Simulation summary

Task: estimate the HSE06 hybrid DFT result for a two-dimensional (2D) nanosheet of monoclinic Bi₃SbSeTe₅ in Cm, monoclinic (2-layer-thick film).
Answer: calculated band gap 0.8 eV

Task: estimate the HSE06@PBE result for cubic RbF in Fm-3m, cubic.
Answer: calculated band gap 8.1 eV
Experimentally, RbF (Fm-3m) has a band gap of 10.35 eV (NaCl structure).

Q: What does DFT-LDA give for the hexagonal TaN(11-20) surface in P-6m2, hexagonal (4.4-Å-thick slab)?
A: The calculated band gap is 0.0 eV.
As measured, bulk TaN (ε, hexagonal B35) has a band gap of 0 eV (a metal, no gap).

Q: What does HSE06@PBE give for the orthorhombic InS(001) surface (3.9-Å-thick slab)?
A: The calculated band gap is 2.1 eV.
Experimentally, bulk InS (β, orthorhombic, Pnnm) has a band gap of 2.07 eV (indirect).

Task: estimate the r2SCAN meta-GGA result for the monoclinic ordered Zr₀.₅Ti₀.₅O₂(001) surface in P2₁, monoclinic (15.4-Å-thick slab).
Answer: calculated band gap 3.0 eV
In the lab, bulk Zr0.5Ti0.5O2 (alloy, Pbcn) shows a band gap of 3.65 eV (diffuse reflectance at room temperature).

Q: What does HSE06@PBE give for monoclinic ordered Al₀.₂₅Ga₀.₇₅N in Cm, monoclinic?
A: The calculated band gap is 3.5 eV.
As measured, Al0.25Ga0.75N (alloy, P63mc) has a band gap of 3.95 eV (film, 106 nm, 300 K, spectroscopic ellipsometry).

Task: estimate the HSE06@PBE result for monoclinic HfCs₂S₃ in P2₁/m, monoclinic.
Answer: calculated band gap 2.5 eV

Task: estimate the DFT (PBEsol) result for the rock salt SnSe(001) surface (12.0-Å-thick slab).
Answer: calculated band gap 0.4 eV
Experiment gives bulk SnSe (orthorhombic distorted rock salt) a band gap of 0.9 eV (300 K, indirect).

Q: What does PBE+D3(BJ) give for a two-dimensional (2D) nanosheet of orthorhombic ordered W₀.₅Mo₀.₅Se₂ in Pmma, orthorhombic (1-layer)?
A: The calculated band gap is 1.5 eV.
As measured, W0.5Mo0.5Se2 (monolayer, P63/mmc) has an optical gap of 1.57 eV (monolayer, 300 K, photoluminescence).

Q: What does HSE06@PBE give for the (001) surface of BaSeS3 in P21/m (13.6 Å film)?
A: The calculated band gap is 2.0 eV.

Task: estimate the DFT (PBEsol) result for monoclinic ordered In₀.₃₇₅Ga₀.₂₅Al₀.₃₇₅N in Cm, monoclinic.
Answer: calculated band gap 0.9 eV

Q: What does AM05 give for the (010) surface of AgInBi in Imm2 (10.6 Å film)?
A: The calculated band gap is 0.0 eV.

Task: estimate the DFT (PBEsol) result for the rhombohedral InGaO₃(0001) surface in R-3, rhombohedral (9.4-Å-thick slab).
Answer: calculated band gap 1.9 eV
As measured, bulk InGaO3 (β-Ga2O3 type, C2/m) has a band gap of 3.3 eV (approximate).

Task: estimate the rSCAN result for rhombohedral BiI3 in R-3.
Answer: calculated band gap 2.7 eV
In experiments on it, the optical gap is 1.68 eV (UV-Vis).

Task: estimate the HSE06@PBE result for a (0001) film of Si3N4 (about 7 Å thick, with As for the outermost N).
Answer: calculated band gap 2.0 eV

Q: What does DFT (PBEsol) give for the trigonal Cu₂Ag(10-10) surface in P-3m1, trigonal (7.0-Å-thick slab)?
A: The calculated band gap is 0.0 eV.